Simulation summary

The neutral point defect V_{Ge} (next to 6 Ge) in cubic Ge5As3 (#221) (32-atom host supercell) was studied in DFT (PBE), where its mean outward shift of the defect site's first shell of neighbours equals 0.151 Å and its largest shift of a host atom equals 0.151 Å.
Within DFT (PBEsol), monoclinic Zn2Al5(001) (#12) (8.3 Å thick film) is found to have a work function of 4.02 eV.
orthorhombic CoNi3B2 (#42) was studied in PET-OMat-S (machine-learned potential), where its shear modulus (Hill average) equals 101.0 GPa, its Young's modulus (Hill average) equals 267.9 GPa, its Poisson's ratio (Hill average) equals 0.326, its longitudinal speed of sound in a polycrystal equals 6.917 km/s, its transverse speed of sound in a polycrystal equals 3.515 km/s and its elastic Debye temperature equals 570.6 K.
Within TPSS, the point defect Ga_{Si} in 2H-silicon carbide (#186) (Ga doping level: 5.56%) (remark: doubtful) is found to have a net spin moment of the cell of 0.324 μB and a largest spin moment on one atom of 0.029 μB.
Within DFT (PBE), a sheet of Ga2SeS is found to have a lattice constant a of 3.749 Å, a lattice constant b of 9.910 Å and a height between the outermost atoms of 3.402 Å.
Within DFT (r2SCAN), W substituting for Hf in C15 HfV2 (Fd-3m) (12.5% W) is found to have a density of states within about 0.4 eV of the Fermi level of 1.871 states/eV per atom.
Within HSE06@PBE, trigonal Al3As2Sb(11-20) (#156) (8.3 Å thick film) is found to have a calculated band gap of 1.46 eV.
half-Heusler ZrPdSn(110) (11.2 Å thick film) was studied in DFT (PBEsol), where its mean distance to the nearest neighbour equals 2.678 Å, its distance between the film's outermost nuclei equals 9.232 Å and its shortest distance between two atoms equals 2.624 Å.
rhombohedral PtCoOSe(11-20) (#160) (9.2 Å thick film) was studied in DFT (PBEsol), where its density of states within about 0.2 eV of the Fermi level equals 0.803 states/eV per atom.
The point defect O_{N} (next to 2 B) in a sheet of AlBN2 (substitution level 1/16) was studied in optB88-vdW, where its calculated widest gap near the Fermi level equals 3.485 eV and its calculated gap between filled and empty levels equals 0.000 eV.
Within DFT (PBEsol), tetragonal Ca2AsH (#123) is found to have a lattice constant a of 4.702 Å and a lattice constant c of 3.845 Å.
Experiment gives FeAs2 (Pnnm) a band gap of 0.2 eV (marcasite, single crystal, electrical resistivity). loellingite iron diarsenide was studied in HSEsol, where its calculated widest gap near the Fermi level equals 1.209 eV and its calculated gap between filled and empty levels equals 1.209 eV.